Crystal; Space group; Case; Theory; Remark; Result; measured
ordered Ta0.5Nb0.5N; Cm; P = 12 GPa; WC; -; computed VBM–CBM gap 0.00 eV; -
La2Lu2SiGeO; I4mm; -; DFT (r2SCAN); -; volume 23.2 Å³/atom; -
FrCrSe2; R-3m; -; DFT (PBEsol); -; volume 25.9 Å³/atom; -
Ni5Ag3; Fmmm; -3.6% [100] uniaxial strain, lateral dimensions fixed; PBEsol+DMFT; -; "largest long-lived d-shell local moment in the paramagnetic state 0.420 μ_B; largest instantaneous d-electron local moment 1.018 μ_B; QP mass enhancement 2.829"; -
IrCo6; R-3m; -; DFT (r2SCAN); -; net magnetic moment μ 1.71 μB per atom; -
C4H5N3O5; P-1; -; HISS; -; computed VBM–CBM gap 3.86 eV; -
CoRu2Pd; P4/mmm; -; WC; doubtful; net magnetic moment μ 0.27 μB per atom; -
HfTi3C3Si; R3m; +0.5% uniaxial deformation along [0001]; hybrid DFT (HSE06); -; computed VBM–CBM gap 0.00 eV; -
NaZn4As3; R-3m; +1.6% uniaxial deformation along [11-20]; hybrid DFT (HSE06); -; computed VBM–CBM gap 0.64 eV; -
HfRu2Cu; P4/mmm; P = 12 GPa; DFT (r2SCAN); -; volume 13.9 Å³/atom; -
FeNiF6; R-3; -; SevenNet-l3i5 (machine-learned potential); -; softest optical mode frequency at q = 0 (negative if unstable) 105.6 cm-1; -
Pb2Zn2SeTe3; P-4m2; at 1.5 GPa; hybrid DFT (HSE06); -; "computed minimum vertical band gap 1.344 eV; median optical transition energy 3.941 eV"; -
Zr3MoSe2Te6; P2/m; -; rev-vdW-DF2; -; density of states within about 0.4 eV of the Fermi energy 0.563 states/eV per atom; -
Ti3V3MoCo; Fmmm; -; SG4; doubtful: it includes the strain energy of another functional's geometry; ΔE relative to the R-3 configuration 10.51 meV atom⁻¹; -
ordered SrS0.8Se0.2; C2/m; -; DFT (PBEsol); -; harmonic average of the effective mass of holes over crystal directions 0.482 m0; -
Ag2Al2S2TeSe; P1; P1 configuration, 58% heteroatomic pairs; r2SCAN0; -; computed VBM–CBM gap 2.13 eV; -
AgAlO2; Pna21; -; M08-SO; -; computed minimum vertical band gap 5.335 eV; -
germanium(IV) selenide; I-42d; (110) plane strained biaxially by -1%; hybrid DFT (HSE06); -; volume 28.4 Å³/atom; -
In6AlAs2Bi5; Cm; -; SevenNet-0 (machine-learned potential); -; bulk modulus B 34 GPa; -
CrNi3; I4/mmm; -; DFT (LDA); -; net magnetic moment μ 0.00 μB per atom; -
YSc2InN4; Cm; -; DFT (r2SCAN); -; electron effective mass 0.42 m0; -
Ra2SrAl2As4; C2/m; -; DFT (PBEsol); -; computed minimum vertical band gap 0.235 eV; -
ordered Mg0.4Zn0.6Se; Imm2; -; DFT (PBEsol); -; E_f -0.87 eV/atom; -
CuSb2PtO6; R3; -; WC; -; computed VBM–CBM gap 0.00 eV; -
VAu2; Immm; -; PET-OMat-S (machine-learned potential); "not the ground state; doubtful: it relaxed to a cell whose proportions differ from the given one's by over 8%"; bulk modulus B 126 GPa; -
MgIn2Se2Te2; C2; -; hybrid DFT (HSE06); -; Θ_D (elastic) 178.3 K; -
BaYbCu2Se2F2; P4mm; -; hybrid DFT (HSE06); doubtful: the pseudopotential, basis or grid may have caused an error; absorption edge at α = 10 μm⁻¹ 3.562 eV; -
Cs2CaPbBr6; Fm-3m; -; B3LYP; -; computed VBM–CBM gap 4.99 eV; -
LuTaO4; Cmc21; -; DFT (PBEsol); -; volume 13.0 Å³/atom; LuTaO4 (P2/c): volume 11.92 Å³/atom (diffraction)
CrCu2Pd; Fm-3m; -; vdW-DF-C09; not the ground state; net magnetic moment μ 1.00 μB per atom; -
GaIn5As3Sb3; Pmm2; +1.2% uniaxial strain along [100]; DFT (PBEsol); -; volume 30.5 Å³/atom; -
SrAl2As2; R-3m; -; SevenNet-l3i5 (machine-learned potential); -; bulk modulus B 52 GPa; -